Compound; Space group; Case; Functional; Volume per atom [Å^3/atom]; experiment
YMgCu4; F-43m; -; r²SCAN; 15; -
Sr₄Mn₃O₁₀; Cmce; -; r²SCAN+U; 13; volume 12.58 Å³/atom (293 K, diffraction)
Ca2Bi; I4/mmm; -; r²SCAN; 33; volume 30.71 Å³/atom (diffraction)
SiSe₁₅O₃₂; Cm; -; HSE06+D3; 14; -
Ti₃InC; Cmcm; spin-unpolarized; r²SCAN; 15; -
Cu₃GaTe₄; Pmn2₁; -; r²SCAN+rVV10; 26; -
AgZn₂InTe₄; I4̄2m; -; r²SCAN; 31; -
AgMg₂InS₄; Cm; -; r²SCAN+rVV10; 23; -
CuAu8; I4/mmm; -; r²SCAN; 17; -
CaNi7O12; Im-3; -; r²SCAN; 9; -
CaLaCrVO₆; Pc; -; r²SCAN+U; 11; -
orthorhombic bismuth chromite; -; -; r²SCAN+U+rVV10; 12; BiCrO3 (C2/c): volume 11.79 Å³/atom (130 K, diffraction)